Compound & Space group & Case & Method & Remark & Result & experiment \\
\hline
monoclinic LiRhSi$_{2}$ & #11 & lattice fixed to that of MgRhSi$_{2}$ & HSEsol & - & theoretical band gap 0.00 eV & - \\
wurtzite indium(III) phosphide & - & - & r2SCAN meta-GGA & - & lowest optical phonon at the zone centre (negative if imaginary) 54.17 cm⁻¹ & - \\
cubic MgCa & #221 & - & MACE-MPA-0 (machine-learned potential) & - & volume 31.2 Å³ per atom & - \\
Ba2CaB2O6 & R-3m & - & r2SCAN meta-GGA & - & hole mass (harmonic mean over directions) 1.606 m_e & - \\
rhombohedral LiBi & #166 & - & TPSS & - & density of states within about 0.2 eV of the Fermi level 0.359 states/eV per atom; mean Fermi velocity 9.753 10⁵ m/s & - \\
brookite TiO2 & Pbca & +0.75% uniaxial strain along [100] & TM & - & theoretical band gap 2.39 eV & unstrained TiO2 (brookite, Pbca): band gap 3.2 eV \\
cubic ScIrCoGe & #216 & lattice fixed to that of ScIrCoSn & r2SCAN meta-GGA & - & density of states within about 0.2 eV of the Fermi level 0.364 states/eV per atom; mean Fermi velocity 4.900 10⁵ m/s; spin polarisation near the Fermi level 56.59 %; shear modulus (Hill average) 35.88 GPa; Young's modulus (Hill average) 95.96 GPa; elastic constant C11 140.8 GPa & - \\
monoclinic Cu$_{4}$AlInS$_{6}$ & #8 & under uniaxial strain of -1% in the [001] direction & HSE06 hybrid DFT & - & volume 19.2 Å³ per atom & - \\
NbW2Mo4 & I4mm & - & DFT (PBEsol) & - & density of states within about 0.2 eV of the Fermi level 0.469 states/eV per atom & - \\
monoclinic ZrTaV$_{4}$ & #8 & - & HSE06 hybrid DFT & doubtful: it includes the strain energy of another functional's geometry & energy of formation -0.01 eV per atom & - \\
rhombohedral MgBe$_{2}$Zn$_{2}$S$_{5}$ & #160 & -3% (10$\bar{1}$0) biaxial strain, out-of-plane dimension fixed & r2SCAN meta-GGA & - & mean electron mass 0.42 electron masses & - \\
tetragonal Ti$_{2}$FeIrCo$_{2}$Al$_{2}$ & #115 & - & PBEsol+SOC & - & net moment 0.11 μB per atom & - \\
VNi2Ge & P21/m & - & SevenNet-l3i5 (machine-learned potential) & - & lowest optical phonon at the zone centre (negative if imaginary) 58.86 cm⁻¹ & - \\
rhombohedral MnSe (manganese(II) selenide) & #166 & - & DFT (PBEsol) & - & volume 18.6 Å³ per atom & MnSe (P63mc): volume 24.70 Å³/atom (diffraction) \\
orthorhombic Ag$_{2}$AuCu$_{5}$ & #38 & - & v2-sregTM & - & density of states within about 0.2 eV of the Fermi level 0.284 states/eV per atom & - \\
SrPb2N2 & P-3m1 & - & DFT (PBEsol) & - & theoretical smallest direct gap 0.310 eV & - \\
monoclinic SnSi$_{4}$O$_{9}$ & #5 & - & DFT (PBEsol) & - & volume 11.1 Å³ per atom & - \\
rhombohedral Hg$_{5}$Mg$_{2}$Te$_{7}$ & #166 & - & DFT (PBEsol) & - & energy of formation -0.26 eV per atom & - \\
tetragonal CsHI$_{2}$ & #140 & - & HSE06 hybrid DFT & - & mean electron mass 0.65 electron masses & - \\
rhombohedral MnAl$_{2}$GeO$_{6}$ & #146 & lattice fixed to that of MnAl$_{2}$SnO$_{6}$ & DFT (PBEsol) & - & bulk modulus 160 GPa & - \\
In3Al2N2P3 & R3m & - & PET-MAD-S 1.6 (machine-learned potential) & - & elastic constant C44 36.71 GPa; Poisson's ratio (Hill average) 0.291; Vickers hardness (empirical estimate) 6.750 GPa; longitudinal speed of sound in a polycrystal 5.811 km/s; transverse speed of sound in a polycrystal 3.157 km/s; elastic Debye temperature 391.4 K & - \\
Ta2Mo4C3 & C2/m & C2/m order with 50% unlike pairs & N12 & doubtful: it includes the strain energy of another functional's geometry & energy of formation -0.36 eV per atom & - \\
tetragonal Sc$_{4}$Co & #87 & - & DFT-LDA & - & theoretical band gap 0.00 eV & - \\
rhombohedral RhTeBr & #160 & - & RS-DDH+SOC & - & theoretical band gap 1.11 eV & - \\
hexagonal V$_{3}$Nb$_{3}$Ge$_{2}$Si & #189 & - & r2SCAN meta-GGA & - & reflectance at 589 nm 59.05 %; refractive index at 589 nm 4.294; extinction coefficient at 589 nm 3.731; refractive index at 193 nm 2.094; extinction coefficient at 193 nm 2.259 & - \\
Ti12CO3N2 & Cmm2 & - & r2SCAN meta-GGA & - & density of states within about 0.4 eV of the Fermi level 0.517 states/eV per atom & - \\
Pd2AuTl & Pm-3m & - & PET-MAD-S 1.6 (machine-learned potential) & - & volume 17.6 Å³ per atom & - \\
Pb3SnCd2Te6 & P3m1 & - & HSE06 hybrid DFT & - & volume 31.8 Å³ per atom & - \\
cubic Pu$_{4}$SeS$_{3}$ & #221 & (001) biaxial strain, ε = +0.8% & DFT (PBEsol) & - & net moment 2.80 μB per atom & - \\
hexagonal Hf$_{4}$MgC$_{2}$As & #187 & ε = +1.6% along [0001], all other strain components zero & DFT (PBEsol) & - & density of states within about 0.2 eV of the Fermi level 0.619 states/eV per atom; energy relative to the unstrained cell 2.515 meV/atom; uniaxial stress, positive in tension 3.211 GPa & - \\
tetragonal MnPd$_{7}$ & #139 & - & MACE-MPA-0 (machine-learned potential) & - & shear modulus (Hill average) 52.61 GPa; Young's modulus (Hill average) 140.6 GPa; highest zone-centre vibration of the computed cell 210.3 cm⁻¹; Poisson's ratio (Hill average) 0.337; longitudinal speed of sound in a polycrystal 4.460 km/s; transverse speed of sound in a polycrystal 2.213 km/s & - \\
monoclinic InAlTe$_{2}$ & #8 & - & LAK & - & theoretical smallest direct gap 0.953 eV & - \\